PBEsol run on monoclinic ordered SnGe1.5Si0.5N4 [Cm, no. 8], +0.5% equibiaxial strain in (001) (remark: without LO-TO splitting) finished: ω_max(Γ) = 852 cm⁻¹
rev-vdW-DF2 run on trigonal WTiS3Se [P3m1, no. 156], P = 1.5 GPa finished: cell volume per atom = 18.4 A^3/atom
MACE-MPA-0 (machine-learned potential) run on cubic La2ScTiO6 [Fm-3m, no. 225] finished: ΔH_f = -3.44 eV/atom
PET-OMat-S (machine-learned potential) run on In2GaN3 [Pm], +1.2% uniaxial strain along [010] finished: cell volume per atom = 14.6 A^3/atom
SevenNet-l3i5+D3(BJ) (machine-learned potential) run on rhombohedral LiCa3MgB3N6 [R-3m, no. 166], +3.6% equibiaxial strain in (0001) finished: cell volume per atom = 12.2 A^3/atom
r2SCAN run on orthorhombic ordered CdSe0.25Te0.75 [Pmm2, no. 25], (100)-plane biaxial strain: -4.5%, cell clamped out of plane finished: mean distance to the closest neighbouring atom = 2.672 Å, minimum first-shell distance around Te = 2.736 Å, maximum first-shell Te–neighbour separation r_max = 2.755 Å
PBEsol run on hexagonal InNbC2 [P63mc, no. 186] finished: unit-cell edge length a = 3.533 Å, cell parameter along the c axis = 11.28 Å, ρ = 6.312 g/cc, mean distance to the closest neighbouring atom = 2.050 Å, minimum first-shell distance around C = 1.943 Å, maximum first-shell C–neighbour separation r_max = 2.318 Å
vdW-DF-cx run on orthorhombic MnWCoNi [Fmmm, no. 69], -0.75% equibiaxial strain in (001) (remark: doubtful: it includes the strain energy of another functional's geometry) finished: elastic strain energy = 10.69 meV per atom
r2SCAN run on orthorhombic ordered Mg0.4Cd0.2Zn0.4Te [Imm2, no. 44], -0.75% equibiaxial strain in (010) finished: unit-cell edge length a = 4.435 Å, length of lattice vector b = 4.500 Å, cell parameter along the c axis = 31.68 Å, ρ = 4.883 g/cc, mean distance to the closest neighbouring atom = 2.723 Å, minimum first-shell distance around Te = 2.659 Å
PBEsol run on monoclinic SnWO5 [Pm, no. 6], -1.2% uniaxial strain parallel to [100] finished: cell volume per atom = 13.5 A^3/atom
HSE06@PBE run on monoclinic ordered Ga1.5Al0.5O3 [Cm, no. 8], -0.8% equibiaxial strain in (100) finished: calculated electronic band gap = 4.27 eV [measured: Ga1.5Al0.5O3 (alloy, monoclinic beta, C2/m): band gap = 5.15 eV (film, XPS energy loss onset)]
PBE run on orthorhombic Nb2ZrO6 [Immm, no. 71], -1.5% equibiaxial strain in (001) finished: maximum first-shell O–neighbour separation r_max = 2.551 Å, strain perpendicular to the (001) plane = 1.593 %
PBE run on trigonal PtVCSn [P3m1, no. 156], P = 12 GPa finished: cell volume per atom = 15.7 A^3/atom
PBE+D3(BJ) run on NbSTe [P-6m2], P-6m2 order with 5% unlike pairs finished: ΔH_f = -0.78 eV/atom
MACE-MPA-0 (machine-learned potential) run on Sc5In2N7 [I4/mmm], -1% biaxial strain in the (110) plane finished: cell volume per atom = 11.8 A^3/atom
rev-vdW-DF2 run on hexagonal B2NP [P-6m2, no. 187] (remark: doubtful) finished: calculated electronic band gap = 0.45 eV
PBEsol run on tetragonal NaLaMn2O6 [P4/mmm, no. 123], +1.6% strain along the [110] axis, no transverse cell relaxation (remark: not the ground state; doubtful) finished: mean density of states in a window of roughly ±0.2 eV centred on E_F = 0.182 states/eV per atom, spin polarisation near the Fermi level = 99.42 %
PET-MAD-S 1.6 (machine-learned potential) run on cubic AlPb2PS6 [Fm-3m, no. 225] (remark: without LO-TO splitting) finished: ω_max(Γ) = 369 cm⁻¹
PBE run on tetragonal ordered PbHf0.5Ti0.5O3 [I4/m, no. 87] finished: cell volume per atom = 13.3 A^3/atom
PBEsol run on orthorhombic cobalt monoboride [Pnma, no. 62], -1.2% uniaxial strain parallel to [010] finished: calculated electronic band gap = 0.00 eV [measured: unstrained CoB (Pnma): band gap = 0 eV (a metal, no gap)]
PBE run on ferrous iodide, two-dimensional structure finished: E_vac − E_F = 4.94 eV
PBE+D3 run on wurtzite CdS [P63mc], -2.4% uniaxial strain along [0001] finished: elastic strain energy = 2.949 meV per atom, stress along the uniaxial loading direction (positive for tension) = -1.407 GPa
PBE run on Ga4GeO8 [C2/m], on the lattice of In4GeO8 finished: effective mass of electrons = 0.16 mₑ
PBE run on orthorhombic ordered Sn0.25Si0.75O2 [Cmmm, no. 65] finished: effective mass of electrons = 0.34 mₑ